DFT results

When cubic boron nitride (+1% isotropic strain within the (001) plane) is calculated with PBE+D4, the volume is 6.0 Å³/atom. When unstrained BN (F-43m) is measured, the volume is 5.91 Å³/atom (diffraction). When NbCoCu (Imma) is calculated with PET-OMat-S (machine-learned potential), the energy of formation is 0.01 eV/atom. When TaSi2C3 (Imm2) is calculated with GGA-PBE, the volume is 11.7 Å³/atom. When InAl2N2As (P3m1) is calculated with r²SCAN, the energy of formation is -0.46 eV/atom.